DFT results

Task: estimate the DFT-PBE result for Al2PuZn2 in I4/mmm.
Answer: largest atomic moment 5.13 μB, magnetisation 0.00 T, size of the spin polarisation at Fermi level 0.0 % and lead of parallel spins over the best other order -12 meV per magnetic atom

Q: What does r²SCANh give for CsNaGeF6 in P63mc?
A: The formation energy is -2.96 eV/atom.

Q: What does r²SCAN+rVV10 give for Cs3PtI in Pm-3m?
A: The formation energy is -0.65 eV/atom.

Task: estimate the DFT-r2SCAN result for As2Ca2Tc in Ibam.
Answer: magnetic moment 0.00 μB/atom

Task: estimate the DFT-r2SCAN result for CsIrS2 in R-3m.
Answer: volume 22.5 Å³/atom

Task: estimate the DFT-HSE06 result for AgPSr in P63/mmc.
Answer: computed band gap 0.88 eV

Q: What does r²SCANh give for copper(III) fluoride in R-3c?
A: The magnetic moment is 0.00 μB/atom.

Q: What does DFT-HSE06 give for C4F6Hg in P-1?
A: The computed least direct gap is 5.27 eV.

Task: estimate the DFT-PBE result for molybdenum disulphide in R3m.
Answer: volume 21.8 Å³/atom
Experiment gives MoS2 (P63/mmc) a volume of 17.73 Å³/atom (diffraction).

Task: estimate the r²SCAN+rVV10 result for Mn2Rh3Sb in P-3m1.
Answer: volume 14.8 Å³/atom

Task: estimate the DFT-PBE result for Mo2N2V in I4/mmm.
Answer: formation energy -0.41 eV/atom

Task: estimate the r²SCAN+U+rVV10 result for Br6MnMoRb2 in P2/c.
Answer: largest atomic moment 4.54 μB, magnetisation 0.00 T and lead of parallel spins over the best other order -63 meV per magnetic atom

Q: What does DFT-r2SCAN give for MnNa2P in Cmcm?
A: The formation energy is -0.50 eV/atom.

Q: What does r²SCAN+U give for Mn2InO4 in R3m?
A: The largest atomic moment is 4.03 μB and the magnetisation is 0.00 T.

Task: estimate the r²SCAN+U result for distorted infinite-layer CaFeO2.
Answer: density 4.15 g/cm³ and energy above competing phases 34 meV/atom

Q: What does r²SCAN+rVV10 give for LaAcFe2O6 in R-3?
A: The volume is 12.2 Å³/atom.

Task: estimate the r²SCAN+rVV10 result for S4TaW in Pmma.
Answer: magnetic moment 0.00 μB/atom

Q: What does DFT-r2SCAN give for Ca3Mn4O8 in R-3m?
A: The magnetic moment is 0.00 μB/atom.

Task: estimate the r²SCAN+rVV10 result for CrMn3Te4 in P63/mmc.
Answer: formation energy -0.48 eV/atom

Q: What does DFT-HSE06 give for Cd3Cs2Se4 in Ibam?
A: The computed least direct gap is 2.59 eV.

Task: estimate the DFT-r2SCAN result for ClPSr2 in I41/amd.
Answer: magnetic moment 0.00 μB/atom

Q: What does DFT-r2SCAN give for CuNaS3Ti in Pnma?
A: The volume is 19.4 Å³/atom.

Q: What does DFT-PBE give for MnSSb in P21/c (nonmagnetic calculation)?
A: The formation energy is -0.29 eV/atom.

Q: What does DFT-r2SCAN give for Ca2O6SbV in P21 (nonmagnetic calculation)?
A: The volume is 14.8 Å³/atom.